Bi8CuCo3 (R-3); PBE; largest local spin magnetic moment μ_spin 0.000 Bohr magnetons
BaMnO3 (P63mc), +1.5% biaxial strain in the (0001) plane; PBEsol; largest local spin magnetic moment μ_spin 2.697 Bohr magnetons; strain energy Es 3.049 meV per atom; mean in-plane stress (negative in compression) 2.747 GPa; vs expt.: unstrained BaMnO3 (hexagonal, P63/mmc): ordered moment = 3 μB (for Mn, 1.8 K)
Pd2MnO4 (I41/amd); r²SCAN; largest local spin magnetic moment μ_spin 4.300 Bohr magnetons
Sn2PbMn2O8 (C2); PBE+U; largest local spin magnetic moment μ_spin 2.100 Bohr magnetons
Mn2Na7CsO6 (C2/m); r²SCAN; largest local spin magnetic moment μ_spin 4.280 Bohr magnetons
MnO2 (manganese(IV) oxide) (Pnnm); r²SCAN; largest local spin magnetic moment μ_spin 2.680 Bohr magnetons; vs expt.: MnO2 (P42/mnm): ordered moment = 2.34 μB (for Mn)
MnCdCl4, isolated sheet, +2% uniaxial strain in its plane, at right angles to a shortest lattice vector, other dimensions held; PBE+U; largest local spin magnetic moment μ_spin 4.645 Bohr magnetons
Mn10Sr3O17 (R-3m); r²SCAN; largest local spin magnetic moment μ_spin 4.350 Bohr magnetons
Fe3CrO6 (R3); PBE+U; largest local spin magnetic moment μ_spin 4.179 Bohr magnetons
VCuNa3O4 (Cmcm); r²SCAN; largest local spin magnetic moment μ_spin 0.550 Bohr magnetons
NiWO4 (nickel tungsten oxide) (Cmmm), spins alternating (001) planes; LDA; largest local spin magnetic moment μ_spin 1.034 Bohr magnetons; vs expt.: NiWO4 (P2/c): ordered moment = 2.25 μB (for Ni, by neutron diffraction, on a single crystal)
VMnMgO4 (Cmcm); r²SCAN; largest local spin magnetic moment μ_spin 4.380 Bohr magnetons
orthorhombic iron monoselenide (Cmme); HSE06; largest local spin magnetic moment μ_spin 3.172 Bohr magnetons
AlCrO2Cl2 (Pmm2), +1.5% uniaxial strain along [010]; LDA+U; largest local spin magnetic moment μ_spin 2.889 Bohr magnetons; strain energy Es 2.349 meV per atom; uniaxial stress (tension positive) 3.387 GPa
MoCl3 (molybdenum(III) chloride), isolated sheet, +1.2% biaxial strain in its plane; PBE; largest local spin magnetic moment μ_spin 0.776 Bohr magnetons
Ca2LaRuO6 (R-3), on the lattice of Sr2LaRuO6; HSE06@PBE; largest local spin magnetic moment μ_spin 2.017 Bohr magnetons
Ba2NiWO6 (Fm-3m); mBJ; largest local spin magnetic moment μ_spin 1.813 Bohr magnetons; vs expt.: ordered moment = 2.3 μB (perovskite, for Ni, neutron diffraction)
MnLiNa3O3 (Cc); PBE+U; largest local spin magnetic moment μ_spin 4.450 Bohr magnetons
WFeBa2O6 (I4/mmm); PBE+U; largest local spin magnetic moment μ_spin 3.740 Bohr magnetons; vs expt.: WFeBa2O6 (I4/m): ordered moment = 3.49 μB (for Fe, 10 K, neutron powder diffraction)
CrZrN2 (P-3m1), on the lattice of ZrMoN2; HSE06; largest local spin magnetic moment μ_spin 2.441 Bohr magnetons
HfVN2F2 (Pm); r²SCAN; largest local spin magnetic moment μ_spin 0.850 Bohr magnetons
rhombohedral lanthanum iron oxide; PBE; largest local spin magnetic moment μ_spin 3.625 Bohr magnetons; vs expt.: LaFeO3 (orthorhombic perovskite, Pnma): ordered moment = 4.6 μB (for Fe)
double perovskite GdBa2SbO6; r²SCAN; largest local spin magnetic moment μ_spin 6.740 Bohr magnetons
double perovskite IrCoLa2O6; r²SCAN; largest local spin magnetic moment μ_spin 2.700 Bohr magnetons
V2GdYO6 (P4/mmm), on the lattice of LaGdV2O6; HSE06; largest local spin magnetic moment μ_spin 7.024 Bohr magnetons
MgFe2O4 (Cmcm); PBE; largest local spin magnetic moment μ_spin 3.495 Bohr magnetons; vs expt.: MgFe2O4 (spinel, Fd-3m): ordered moment = 2.48 μB (for Fe, Fe3+ on octahedral B site, 14 mol% Mg on A sites, neutron diffraction)
CrMgLiF6 (P321); PBE+U; largest local spin magnetic moment μ_spin 2.920 Bohr magnetons
Ni3TeO6 (R3); r²SCAN (remark: not the ground state); largest local spin magnetic moment μ_spin 1.647 Bohr magnetons; vs expt.: ordered moment = 1.93 μB (for Ni, 1.5 K, neutron powder diffraction)
VLiF3 (R-3); PBEsol; largest local spin magnetic moment μ_spin 2.288 Bohr magnetons
W3Gd2Si4 (P21/c); PBE+U; largest local spin magnetic moment μ_spin 6.900 Bohr magnetons
Sn4CoMg (I4/mcm); PBE; largest local spin magnetic moment μ_spin 0.000 Bohr magnetons
Mn5Rb2As4 (Cmcm); PBE; largest local spin magnetic moment μ_spin 3.830 Bohr magnetons